Calculated properties

At the sX-LDA level, rhombohedral boron nitride (-2% uniaxial strain along [11-20]) shows a calculated min. direct gap of 5.913 eV. Experimentally, BN (hexagonal (h-BN), P63/mmc) has a smallest direct gap of 6.45 eV (film, doped, 300 K, photocurrent excitation spectroscopy).